First-principles data

PET-OMat-S (machine-learned potential) predicts that the titanium molybdenum carbide TiMoC in I4_1md has an elastic stiffness coefficient c44 of 50.55 GPa, a VRH Poisson's ratio of 0.377, a polycrystalline P-wave velocity of 6.344 km/s, a polycrystalline transverse sound velocity of 2.817 km/s and a θD from the mean sound velocity of 403.2 K.
PET-OMAD-S (machine-learned potential) gives ordered Cd0.5Mg0.5S in R3m an elastic stiffness coefficient c44 of 14.79 GPa, a VRH Poisson's ratio of 0.367, a polycrystalline P-wave velocity of 4.774 km/s, a polycrystalline transverse sound velocity of 2.189 km/s and a θD from the mean sound velocity of 255.9 K.
GGA-PBEsol predicts that L12 SnPt3 in Pm-3m has an elastic stiffness coefficient c44 of 79.46 GPa, a VRH Poisson's ratio of 0.364, a polycrystalline P-wave velocity of 4.225 km/s, a polycrystalline transverse sound velocity of 1.956 km/s and a θD from the mean sound velocity of 259.9 K.
PET-OMAD-S (machine-learned potential) predicts that GeSi2 in P3m1 has an elastic stiffness coefficient c44 of 42.45 GPa, a VRH Poisson's ratio of 0.253, an empirically estimated Vickers hardness of 7.172 GPa, a polycrystalline P-wave velocity of 6.477 km/s, a polycrystalline transverse sound velocity of 3.723 km/s and a θD from the mean sound velocity of 447.6 K.
PET-OMAD-S (machine-learned potential) gives GaBSb2 in P-4m2 an elastic stiffness coefficient c44 of 48.00 GPa, a VRH Poisson's ratio of 0.267, an empirically estimated Vickers hardness of 5.763 GPa, a polycrystalline P-wave velocity of 4.504 km/s, a polycrystalline transverse sound velocity of 2.539 km/s and a θD from the mean sound velocity of 296.9 K.
DFT-LDA predicts that bcc sodium (under 2 GPa pressure) has an elastic stiffness coefficient c44 of 9.81 GPa and a VRH Poisson's ratio of 0.373. Measurements on Na (bcc, Im-3m) at ambient pressure find a Poisson's ratio of 0.315 (90 K). Measurements on Na (cubic, Im-3m) at ambient pressure find a C44 of 4.19 GPa (single crystal, 299 K).
GGA-PBEsol predicts that B2 ruthenium aluminide in Pm-3m has an elastic stiffness coefficient c44 of 138.0 GPa, a VRH Poisson's ratio of 0.275, a polycrystalline P-wave velocity of 6.828 km/s, a polycrystalline transverse sound velocity of 3.805 km/s and a θD from the mean sound velocity of 534.1 K. In the lab, it shows a Poisson's ratio of 0.28 (polycrystal, experimental column of Table 8).
PET-OMAD-S (machine-learned potential) gives sodium indate in R-3m an elastic stiffness coefficient c44 of 42.20 GPa, a VRH Poisson's ratio of 0.247, a polycrystalline P-wave velocity of 5.475 km/s, a polycrystalline transverse sound velocity of 3.174 km/s and a θD from the mean sound velocity of 452.2 K.
PET-OMAD-S (machine-learned potential) predicts that the tantalum vanadium nitride TaVN in P4/nmm has an elastic stiffness coefficient c44 of 129.4 GPa, a VRH Poisson's ratio of 0.260, a polycrystalline P-wave velocity of 6.283 km/s, a polycrystalline transverse sound velocity of 3.579 km/s and a θD from the mean sound velocity of 527.3 K.
PET-OMat-S (machine-learned potential) gives intermetallic NbRuRhCu in P4mm an elastic stiffness coefficient c44 of 76.37 GPa, a VRH Poisson's ratio of 0.347, a polycrystalline P-wave velocity of 5.447 km/s, a polycrystalline transverse sound velocity of 2.634 km/s and a θD from the mean sound velocity of 360.7 K.
PET-OMat-S (machine-learned potential) gives ordered Hf0.5Ti0.5C in P4/mmm an elastic stiffness coefficient c44 of 145.6 GPa, a VRH Poisson's ratio of 0.221, a polycrystalline P-wave velocity of 7.014 km/s, a polycrystalline transverse sound velocity of 4.198 km/s and a θD from the mean sound velocity of 613.3 K.
DFT-LDA gives B2 MgAg in Pm-3m an elastic stiffness coefficient c44 of 60.70 GPa and a VRH Poisson's ratio of 0.326. Measurements on it find a C44 of 47.5 GPa (at 300 K, by ultrasonic pulse-echo, on a single crystal).